Calculated properties

hexagonal tantalum diboride; PET-OMAD-S (machine-learned potential); Voigt–Reuss–Hill shear modulus 182.0 GPa; VRH-averaged elastic modulus E 445.2 GPa; elastic stiffness coefficient c11 521.4 GPa; elastic stiffness coefficient c12 123.1 GPa; elastic stiffness coefficient c13 190.3 GPa; elastic stiffness coefficient c33 372.9 GPa; vs observed: shear modulus = 228 GPa (powder), Young's modulus = 551 GPa (powder)
NaNCO in R3m, no. 160, biaxial ε∥ = +2%, (11-20) plane; PBEsol; Voigt–Reuss–Hill shear modulus 7.89 GPa; VRH-averaged elastic modulus E 21.18 GPa; energy relative to the unstrained structure 1.966 meV/atom; avg. in-plane stress (+ = tension) 1.258 GPa; ν (Hill average) 0.343
antifluorite potassium oxide; PET-OMAD-S (machine-learned potential); Voigt–Reuss–Hill shear modulus 12.49 GPa; VRH-averaged elastic modulus E 32.98 GPa; elastic stiffness coefficient c11 63.06 GPa; elastic stiffness coefficient c12 14.32 GPa; elastic stiffness coefficient c44 7.71 GPa; highest phonon frequency at q = 0 for the cell used in the calculation 289.6 cm⁻¹
SnGeO4 in Cmmm, no. 65; PBEsol; Voigt–Reuss–Hill shear modulus 105.2 GPa; VRH-averaged elastic modulus E 270.6 GPa; ν (Hill average) 0.287; longitudinal wave velocity of the polycrystalline aggregate 7.326 km s⁻¹; S-wave velocity of the polycrystalline material 4.007 km s⁻¹
rock-salt ZnO in Fm-3m; PBEsol; Voigt–Reuss–Hill shear modulus 69.46 GPa; VRH-averaged elastic modulus E 185.5 GPa; elastic stiffness coefficient c11 257.4 GPa; elastic stiffness coefficient c12 153.1 GPa; elastic stiffness coefficient c44 84.20 GPa; highest phonon frequency at q = 0 for the cell used in the calculation 454.6 cm⁻¹; vs observed: ZnO (P63mc): shear modulus = 45.6 GPa (polycrystal, 298 K), Young's modulus = 124 GPa (298 K)
1T-tin disulfide, biaxial ε∥ = +0.5%, (0001) plane; PBE+D3(BJ); Voigt–Reuss–Hill shear modulus 22.93 GPa; VRH-averaged elastic modulus E 56.45 GPa; elastic stiffness coefficient c11 122.1 GPa; elastic stiffness coefficient c12 31.48 GPa; elastic stiffness coefficient c13 13.97 GPa
Cd2ZnS3 in Imm2, no. 44; PBEsol; Voigt–Reuss–Hill shear modulus 21.80 GPa; VRH-averaged elastic modulus E 58.99 GPa; ν (Hill average) 0.353; longitudinal wave velocity of the polycrystalline aggregate 4.519 km s⁻¹; S-wave velocity of the polycrystalline material 2.156 km s⁻¹
CuAg3I4 in P-43m, no. 215; vdW-DF; Voigt–Reuss–Hill shear modulus 4.20 GPa; VRH-averaged elastic modulus E 11.90 GPa; highest phonon frequency at q = 0 for the cell used in the calculation 114.9 cm⁻¹; mixing enthalpy with respect to F-43m CuI and F-43m AgI 2.539 meV/atom; ν (Hill average) 0.418; longitudinal wave velocity of the polycrystalline aggregate 2.449 km s⁻¹
NbWMo2 in Fm-3m, no. 225; PET-MAD-S 1.6 (machine-learned potential); Voigt–Reuss–Hill shear modulus 95.91 GPa; VRH-averaged elastic modulus E 244.7 GPa; elastic stiffness coefficient c11 318.3 GPa; elastic stiffness coefficient c12 113.5 GPa; elastic stiffness coefficient c44 91.81 GPa; ν (Hill average) 0.276
In4Sb3As in P-43m, no. 215; PET-OMAD-S (machine-learned potential); Voigt–Reuss–Hill shear modulus 20.68 GPa; VRH-averaged elastic modulus E 53.52 GPa; highest phonon frequency at q = 0 for the cell used in the calculation 193.2 cm⁻¹; mixing enthalpy with respect to F-43m InAs and F-43m InSb 11.65 meV/atom; ν (Hill average) 0.294; empirically estimated Vickers hardness 3.122 GPa
InBr in Cmcm; PET-OMAD-S (machine-learned potential); Voigt–Reuss–Hill shear modulus 8.11 GPa; VRH-averaged elastic modulus E 21.58 GPa; ν (Hill average) 0.331; longitudinal wave velocity of the polycrystalline aggregate 2.454 km s⁻¹; S-wave velocity of the polycrystalline material 1.234 km s⁻¹; elastic Debye temperature θD 132.1 K
MgZnSe2 in R-3m; PBEsol; Voigt–Reuss–Hill shear modulus 35.13 GPa; VRH-averaged elastic modulus E 90.79 GPa; elastic stiffness coefficient c11 123.9 GPa; elastic stiffness coefficient c12 51.83 GPa; elastic stiffness coefficient c13 42.88 GPa
In2AlNAs2 in I-4m2, no. 119; PET-MAD-S 1.6 (machine-learned potential); Voigt–Reuss–Hill shear modulus 36.52 GPa; VRH-averaged elastic modulus E 94.97 GPa; elastic stiffness coefficient c11 141.8 GPa; elastic stiffness coefficient c12 35.37 GPa; elastic stiffness coefficient c13 62.19 GPa; elastic stiffness coefficient c33 110.3 GPa
A15 V3Sn in Pm-3n, no. 223; PET-OMAD-S (machine-learned potential); Voigt–Reuss–Hill shear modulus 41.82 GPa; VRH-averaged elastic modulus E 115.6 GPa; elastic stiffness coefficient c11 240.3 GPa; elastic stiffness coefficient c12 125.6 GPa; elastic stiffness coefficient c44 33.78 GPa; ν (Hill average) 0.382
RuCoSi2 in P4/mmm, no. 123; PET-OMAD-S (machine-learned potential); Voigt–Reuss–Hill shear modulus 98.08 GPa; VRH-averaged elastic modulus E 259.1 GPa; elastic stiffness coefficient c11 361.3 GPa; elastic stiffness coefficient c12 194.8 GPa; elastic stiffness coefficient c13 156.3 GPa; elastic stiffness coefficient c33 430.2 GPa
Hf2TaC3 in P-3m1; PET-OMAD-S (machine-learned potential); Voigt–Reuss–Hill shear modulus 173.5 GPa; VRH-averaged elastic modulus E 424.3 GPa; elastic stiffness coefficient c11 476.1 GPa; elastic stiffness coefficient c12 128.6 GPa; elastic stiffness coefficient c13 162.0 GPa; elastic stiffness coefficient c33 439.2 GPa
zinc blende cadmium selenide in F-43m, no. 216, P = 4 GPa; PBEsol; Voigt–Reuss–Hill shear modulus 12.50 GPa; VRH-averaged elastic modulus E 35.41 GPa; elastic stiffness coefficient c11 78.85 GPa; elastic stiffness coefficient c12 65.85 GPa; elastic stiffness coefficient c44 19.34 GPa; vs observed: CdSe (F-43m): Young's modulus = 53 GPa (film, on GaSb (211)B substrate, nanoindentation); CdSe (P63mc) at ambient pressure: shear modulus = 15.3 GPa
TaMo2 in I4/mmm, no. 139; PET-OMAD-S (machine-learned potential); Voigt–Reuss–Hill shear modulus 83.68 GPa; VRH-averaged elastic modulus E 224.4 GPa; elastic stiffness coefficient c11 388.1 GPa; elastic stiffness coefficient c12 158.6 GPa; elastic stiffness coefficient c13 162.4 GPa; elastic stiffness coefficient c33 369.8 GPa
KI in Fm-3m; PBEsol; Voigt–Reuss–Hill shear modulus 6.09 GPa; VRH-averaged elastic modulus E 15.66 GPa; elastic stiffness coefficient c11 29.61 GPa; elastic stiffness coefficient c12 3.46 GPa; elastic stiffness coefficient c44 3.44 GPa; ν (Hill average) 0.286; vs observed: shear modulus = 6.21 GPa, Young's modulus = 14 GPa, C11 = 27.6 GPa (295 K), C12 = 4.1 GPa (NaCl structure, 298 K, adiabatic), C44 = 3.7 GPa (rocksalt), Poisson's ratio = 0.29 (polycrystal, 298 K)
zinc blende copper(I) bromide; PBEsol; Voigt–Reuss–Hill shear modulus 12.29 GPa; VRH-averaged elastic modulus E 34.30 GPa; elastic stiffness coefficient c11 63.26 GPa; elastic stiffness coefficient c12 50.05 GPa; elastic stiffness coefficient c44 18.62 GPa; ν (Hill average) 0.395; vs observed: C11 = 43.5 GPa, C12 = 34.9 GPa, C44 = 14.7 GPa
galena (PbS) in Fm-3m; PBE; Voigt–Reuss–Hill shear modulus 30.34 GPa; VRH-averaged elastic modulus E 76.46 GPa; elastic stiffness coefficient c11 125.7 GPa; elastic stiffness coefficient c12 16.86 GPa; elastic stiffness coefficient c44 20.08 GPa; highest phonon frequency at q = 0 for the cell used in the calculation 107.9 cm⁻¹; vs observed: shear modulus = 33 GPa (cubic, polycrystal, 293 K, isotropic average from single-crystal data), Young's modulus = 84 GPa (cubic, polycrystal, 293 K, isotropic average from single-crystal data), C11 = 127 GPa (rock salt, 300 K), C12 = 29.8 GPa (cubic), C44 = 23 GPa (300 K)
Al3BP4 in P-43m, no. 215; PET-OMAD-S (machine-learned potential); Voigt–Reuss–Hill shear modulus 51.31 GPa; VRH-averaged elastic modulus E 130.8 GPa; highest phonon frequency at q = 0 for the cell used in the calculation 571.0 cm⁻¹; mixing enthalpy with respect to F-43m BP and F-43m AlP 151.0 meV/atom; ν (Hill average) 0.274; empirically estimated Vickers hardness 7.748 GPa
KLaTe2 in R-3m, no. 166; PBEsol; Voigt–Reuss–Hill shear modulus 15.40 GPa; VRH-averaged elastic modulus E 38.78 GPa; elastic stiffness coefficient c11 52.43 GPa; elastic stiffness coefficient c12 15.34 GPa; elastic stiffness coefficient c13 17.69 GPa
NaCl-type strontium telluride; PBEsol; Voigt–Reuss–Hill shear modulus 21.77 GPa; VRH-averaged elastic modulus E 54.27 GPa; elastic stiffness coefficient c11 86.19 GPa; elastic stiffness coefficient c12 10.37 GPa; elastic stiffness coefficient c44 14.76 GPa
scheelite-type lead molybdate; PET-OMAD-S (machine-learned potential); Voigt–Reuss–Hill shear modulus 24.66 GPa; VRH-averaged elastic modulus E 66.18 GPa; elastic stiffness coefficient c11 107.0 GPa; elastic stiffness coefficient c12 66.90 GPa; elastic stiffness coefficient c13 49.90 GPa; elastic stiffness coefficient c33 88.76 GPa; vs observed: shear modulus = 24.45 GPa (298 K, Hill average from single-crystal elastic constants, ultrasonic pulse), Young's modulus = 66 GPa, C11 = 109 GPa (wulfenite, 298 K), C12 = 63 GPa (wulfenite, single crystal, 298 K), C13 = 50.7 GPa (experiment of Gabrielyan 1975), C33 = 91.7 GPa (experiment of Coquin 1971)
Al2PAs in P-4m2, no. 115; PBEsol; Voigt–Reuss–Hill shear modulus 42.74 GPa; VRH-averaged elastic modulus E 108.7 GPa; elastic stiffness coefficient c11 145.1 GPa; elastic stiffness coefficient c12 33.49 GPa; elastic stiffness coefficient c13 59.98 GPa
baddeleyite titanium dioxide; PBEsol; Voigt–Reuss–Hill shear modulus 102.5 GPa; VRH-averaged elastic modulus E 262.2 GPa; ν (Hill average) 0.279; longitudinal wave velocity of the polycrystalline aggregate 8.509 km s⁻¹; S-wave velocity of the polycrystalline material 4.708 km s⁻¹; vs observed: TiO2 (phase not stated): shear modulus = 112 GPa, Young's modulus = 276 GPa; TiO2 (rutile, P42/mnm): Poisson's ratio = 0.28, longitudinal speed of sound = 9.21 km/s (isotropic polycrystalline average), transverse speed of sound = 5.04 km/s
zinc blende aluminum antimonide; PBEsol; Voigt–Reuss–Hill shear modulus 29.27 GPa; VRH-averaged elastic modulus E 74.37 GPa; elastic stiffness coefficient c11 81.12 GPa; elastic stiffness coefficient c12 40.38 GPa; elastic stiffness coefficient c44 37.33 GPa; ν (Hill average) 0.270; vs observed: shear modulus = 33 GPa (polycrystal, 298 K), Young's modulus = 79.4 GPa (zincblende, isotropic polycrystal average), C11 = 89.4 GPa (ZnS type, single crystal, adiabatic), C12 = 44.2 GPa (300 K), C44 = 40.8 GPa (cubic), Poisson's ratio = 0.268 (isotropic average of measured elastic constants)
ScCuSn in F-43m; PET-OMAD-S (machine-learned potential); Voigt–Reuss–Hill shear modulus 53.61 GPa; VRH-averaged elastic modulus E 132.1 GPa; elastic stiffness coefficient c11 151.9 GPa; elastic stiffness coefficient c12 47.47 GPa; elastic stiffness coefficient c44 54.56 GPa; ν (Hill average) 0.232
Sc3AlN4 in I4/mmm, no. 139; PBEsol; Voigt–Reuss–Hill shear modulus 166.0 GPa; VRH-averaged elastic modulus E 397.6 GPa; elastic stiffness coefficient c11 408.0 GPa; elastic stiffness coefficient c12 111.6 GPa; elastic stiffness coefficient c13 126.0 GPa
wurtzite HgSe in P63mc; PBE; Voigt–Reuss–Hill shear modulus 13.31 GPa; VRH-averaged elastic modulus E 36.16 GPa; elastic stiffness coefficient c11 61.67 GPa; elastic stiffness coefficient c12 36.96 GPa; elastic stiffness coefficient c13 28.24 GPa; elastic stiffness coefficient c33 71.39 GPa; vs observed: HgSe (F-43m): shear modulus = 14.8 GPa (isotropic average of measured elastic constants)
lithium antimonide in Fm-3m, no. 225; PBEsol; Voigt–Reuss–Hill shear modulus 27.64 GPa; VRH-averaged elastic modulus E 65.10 GPa; elastic stiffness coefficient c11 48.38 GPa; elastic stiffness coefficient c12 26.32 GPa; elastic stiffness coefficient c44 50.19 GPa